Simulation summary

Cr5TiSi2 (#115) / r2SCAN / electronic density of states near the Fermi level (within about 0.4 eV): 0.593 states/eV per atom
Hf2IrCo2 (P4/mbm) / PET-OMat-S (machine-learned potential) (remark: without LO-TO splitting) / highest optical phonon frequency at Γ: 293 cm⁻¹
ZrTl2F6(10-10) (#164), 5.3 Å film / HSE06 / calculated Eg (direct): 6.633 eV
TiZr2C2 (#12) / PET-OMat-S (machine-learned potential) / cell volume per atom: 14.6 Å^3/atom
Ga3AlMn4Ge4 (#107) / r2SCAN / electronic density of states near the Fermi level (within about 0.4 eV): 0.412 states/eV per atom / spin polarization ratio near the Fermi energy: 23.19 % / maximum local spin moment: 2.758 Bohr magnetons / mixing energy relative to MnGaGe and MnAlGe in the P4/nmm structure: 8.609 meV per atom / polycrystalline Poisson's ratio ν (Hill average): 0.056 / longitudinal acoustic velocity (polycrystalline average): 4.330 km/s
TiSi3O8 (#156) / GW (G0W0@HSE06) / calculated band gap Eg: 7.88 eV
Ti2FeCoSb2 (I-42d), (110) surface, 4.1 Å film / PBEsol+DMFT / largest paramagnetic-state d-shell local moment at long times: 0.750 Bohr magnetons / largest equal-time local magnetic moment of any d shell: 1.791 Bohr magnetons / mass enhancement factor: 1.882
Ni3Al (P63/mmc), neutral Ni vacancy, 24-atom cell / r2SCAN (remark: doubtful) / total magnetic moment per cell: 3.995 Bohr magnetons
TiTaCN (R3m), (11-20) surface, 6.1 Å film / HSE06 (remark: doubtful: it includes the strain energy of another functional's geometry) / surface energy γ: 3.22 J/m2
BiNiAu (#216), zinc substituting for nickel, 1 in 8 / MVS (remark: doubtful) / electronic density of states near the Fermi level (within about 0.4 eV): 0.493 states/eV per atom
zinc-blende ZnS (#216) / PBEsol / G_Hill: 34.33 GPa / Hill-averaged Young's modulus: 89.89 GPa / elastic stiffness constant C11: 106.0 GPa / elastic stiffness constant C12: 64.81 GPa / elastic stiffness constant C44: 48.37 GPa / polycrystalline Poisson's ratio ν (Hill average): 0.309; vs measured: shear modulus = 31.5 GPa (cubic), Young's modulus = 74 GPa (polycrystal, CVD, treated at high temperature and pressure), C11 = 107.9 GPa (cubic, single crystal, 298 K), C12 = 65.34 GPa (cubic, single crystal, 298 K), C44 = 46.1 GPa (at room temperature, on a single crystal), Poisson's ratio = 0.32 (295 K, Voigt-Reuss-Hill average of measured elastic constants)
Ag2Pd3Pt, (001) film, about 8 Å thick (on the ordered crystal's own axes), with Cd for the outermost Ag / PBEsol / electronic density of states near the Fermi level (within about 0.2 eV): 0.907 states/eV per atom
SiGe (C2), (100) surface, 7.9 Å film, hydrogen-capped / PBEsol / calculated Eg (direct): 2.006 eV
Ga2ZnCo3 (#123), iron substituting for cobalt (next to 8 Ga), 1 in 12 / SOGGA (remark: doubtful: it includes the strain energy of another functional's geometry) / substitution energy: 0.45 eV
PdTeO3 (#11), sheet, 2 layers / HSE06 / calculated band gap Eg: 2.46 eV
anti-rutile Ti2N, hafnium substituting for titanium, 25% Hf / r2SCAN / electronic density of states near the Fermi level (within about 0.4 eV): 0.461 states/eV per atom